{"compound": "C15 HfZn2", "space_group": "Fd-3m", "method": "r²SCAN+SOC", "volume [Å³/atom]": 16, "experiment": "volume = 16.34 Å³/atom (diffraction)"}